Calculated properties

With MACE-MPA-0 (machine-learned potential), we obtain for GeScSbTe$_4$ [I$\bar{4}$m2] (+1.5% uniaxial deformation along [001]) an average volume per atom of 31 Å³ per atom. As measured, Zn3P2 (P42/nmc) has a volume of 18.59 Å³/atom (diffraction). Calculations on Zn$_3$P$_2$ [Pn$\bar{3}$m] with GGA-PBEsol yield an average volume per atom of 18 Å³ per atom. With r²SCAN, we obtain for CdZn$_9$ [Amm2] (under 2.5 GPa) an average volume per atom of 15 Å³ per atom. Experimentally, FeCo (Pm-3m) has a volume of 11.66 Å³/atom (diffraction). Calculations on FeCo [P$\bar{6}$m2] with SevenNet-l3i5 (machine-learned potential) yield an average volume per atom of 11 Å³ per atom. With GGA-PBEsol, we obtain for CsRbPdIBr5 [#44] an average volume per atom of 33 Å³ per atom. Experiment gives RuSn2 (I4/mcm) at ambient pressure a volume of 19.37 Å³/atom (diffraction). Calculations on RuSn$_2$ [I4/mcm] (under 20 GPa) with PET-MAD-S 1.6 (machine-learned potential) yield an average volume per atom of 17 Å³ per atom. Experiment gives MoO3 (Pnma) a volume of 12.68 Å³/atom (293 K, diffraction). Calculations on MoO$_3$ [Pnna] with vdW-DF-C09 yield an average volume per atom of 13 Å³ per atom. Calculations on CdSnO$_2$ [P2$_1$/m] (under 8 GPa) with PET-MAD-S 1.6+D3(BJ) (machine-learned potential) yield an average volume per atom of 15 Å³ per atom. With SevenNet-l3i5 (machine-learned potential), we obtain for Ti3Ru5 [Im-3m] an average volume per atom of 15 Å³ per atom. Calculations on Mo$_3$InTe$_3$ [P6$_3$/m] (+2% uniaxial deformation along [11$\bar{2}$0]) with LDA yield an average volume per atom of 25 Å³ per atom. As measured, LaTiO3 (Pm-3m) has a volume of 12.05 Å³/atom (diffraction). With GGA-PBEsol, we obtain for cubic LaTiO3 [Pm-3m] an average volume per atom of 12 Å³ per atom. Calculations on Ti3WGe3Si5 [P2] with PET-OMAD-S (machine-learned potential) yield an average volume per atom of 14 Å³ per atom.